Compound & Symmetry & Case & experimental value & Theory & Calculated electronic band gap [eV] \\
\hline
Y4CoAg & C2/c & (100) surface, 8.1 Å film & - & r2SCAN meta-GGA & 0.00 \\
GaAlPtRh$_{2}$IrMn$_{2}$ & No. 24 & - & - & HSE06 hybrid DFT & 0.00 \\
ScNi2Sb & P63/mmc & (10-10) surface, 3.6 Å film & - & HSE06 hybrid DFT & 0.00 \\
Ga$_{2}$Tl$_{2}$S$_{3}$Te & No. 6 & - & - & B1WC & 0.83 \\
GaIn$_{3}$PAs$_{3}$ & No. 8 & (0 1 0) surface, thickness t = 4.2 Å & - & HSEsol & 2.26 \\
BSe & No. 164 & freestanding sheet, 1-layer & - & rVV10 & 2.96 \\
AlPdY & No. 62 & - & - & HSE03 & 0.00 \\
Al$_{2}$Ga$_{2}$Mn$_{3}$ & - & (100)-cut slab, around 8 Å in thickness, indices relative to the ordered structure's axes, outermost Al exchanged for Tl & - & vdW-DF-cx & 0.00 \\
AlCdCl$_{4}$ & No. 2 & freestanding sheet, 2L & - & r²SCAN+D3(BJ) & 3.41 \\
BaZrIr & P4/nmm & (100) surface, 7.0 Å film & - & optB88-vdW & 0.00 \\
TaZr$_{2}$Ge$_{2}$ & No. 127 & (1 0 0) surface, thickness t = 3.5 Å & - & WC & 0.00 \\
Zn$_{4}$MoTi$_{5}$ & No. 123 & - & - & HISS & 0.00 \\
AuPdTi & No. 107 & (1 1 0) surface, thickness t = 9.4 Å & - & r2SCAN meta-GGA & 0.00 \\
Ag$_{6}$La$_{5}$Sr & - & (010)-cut slab, film thickness ~8 Å, {110}-oriented with respect to the parent cubic axes, Cu in place of the outermost Ag & - & MS-PBEl & 0.00 \\
Mn4FePtNi4 & - & (110) film, about 9 Å thick (on the ordered crystal's own axes) & - & HISS & 0.00 \\
C40 TiSi2 & P6222 & (0001) surface, 8.7 Å film & bulk TiSi2 (Fddd): band gap 0 eV (a metal, no gap) & TM & 0.00 \\
Ca2MgRh2 & P4/mbm & - & - & HSE06 hybrid DFT & 0.00 \\
HgZn2O3 & Fdd2 & - & - & HSE06 hybrid DFT & 0.92 \\
CuAl & No. 11 & - & CuAl (body-centered orthorhombic): band gap 0 eV (metallic, no gap) & HSE06 hybrid DFT & 0.00 \\
VTaSi$_{2}$As$_{2}$ & No. 99 & - & - & AM05 & 0.00 \\
PtScMg & No. 189 & - & - & HSE06 hybrid DFT & 0.00 \\
Rb2PbCd2Se4 & C2/m & - & - & HSE06 hybrid DFT & 2.04 \\
SnVTi & No. 139 & (0 0 1) surface, thickness t = 7.1 Å & - & HSE12s & 0.00 \\
Sn$_{2}$Ni$_{4}$Sr & - & (101)-cut slab, roughly 8 angstroms thick & - & HISS & 0.00 \\
YB$_{2}$C$_{2}$ & No. 140 & (1 0 1) surface, thickness t = 12.7 Å & bulk YB2C2 (P4/mbm): band gap 0 eV (a metal, no gap) & optB86b-vdW & 0.00 \\
HfS$_{2}$Cl$_{2}$ & No. 12 & freestanding sheet, 1-layer & - & MS2 & 2.04 \\
γ-Ni$_{3}$Mo & - & - & - & HSE06 hybrid DFT & 0.00 \\
Ta$_{5}$Ti & No. 11 & (1 0 0) surface, thickness t = 10.7 Å & - & HISS & 0.00 \\
IrSr$_{6}$Ba$_{8}$ & No. 148 & (11$\bar{2}$0) surface, thickness t = 11.4 Å & - & HSE06 hybrid DFT & 0.00 \\
ordered W$_{0.75}$Mo$_{0.25}$ & No. 139 & (1 0 0) surface, thickness t = 6.7 Å & - & HSE12s & 0.00 \\
Ti4SiBi2 & - & (101) film, about 9 Å thick (on the ordered crystal's own axes) & - & HSE06 hybrid DFT & 0.00 \\
Pt$_{2}$TaSe$_{5}$Te & No. 8 & - & - & DFT-LDA & 0.00 \\